Computed values

| compound | symmetry | case | theory | result | measured |
|---|---|---|---|---|---|
| TcOsO6 | P4/mmm | ε = +1.5% along [001], all other strain components zero | PBEsol | average DOS within approximately ±0.2 eV of the Fermi level 0.304 states/eV per atom; strain energy 4.983 meV atom⁻¹; σ_uniaxial (tensile > 0) 8.338 GPa | - |
| Ti | Fm-3m | - | PW91 | average DOS within approximately ±0.2 eV of the Fermi level 1.641 states/eV per atom; average Fermi velocity 3.582 10⁵ m/s; orientationally averaged unscreened plasma frequency 6.091 eV; direction-averaged ρλ 5.210 10⁻¹⁶ Ω m² | Ti (P63/mmc): plasma energy = 2.52 eV (Drude fit by eye to infrared optical constants) |